1. orthorhombic Hg3ZnSe3Te [#25]: DFT-r2SCAN mean atomic volume 29.3 Å³/atom
2. rhombohedral Ga5Al2P4Sb3 [#160], +2.4% isotropic strain within the (10-10) plane: PET-OMAD-S (machine-learned potential) mean atomic volume 24.4 Å³/atom
3. rhombohedral SrBi2O4 [#166]: PET-MAD-S 1.6+D3(BJ) (machine-learned potential) mean atomic volume 19.2 Å³/atom
4. zinc aluminate spinel [#227], uniaxial strain ∥ [110]: -1%: DFT-r2SCAN mean atomic volume 9.4 Å³/atom [lab value: unstrained ZnAl2O4 (Fd-3m): volume 9.46 Å³/atom (diffraction)]
5. orthorhombic SrP6 [#70], under 2 GPa pressure: DFT-r2SCAN mean atomic volume 20.0 Å³/atom
6. tetragonal MnNbZn6 [#123]: r2SCAN+rVV10 mean atomic volume 14.1 Å³/atom
7. Ruddlesden–Popper Sr4Ti3O10, under 6 GPa pressure: rigid-ion Morse (force field) mean atomic volume 12.3 Å³/atom
8. cubic Sr2NiTaO6 [#225]: LDA+U mean atomic volume 11.6 Å³/atom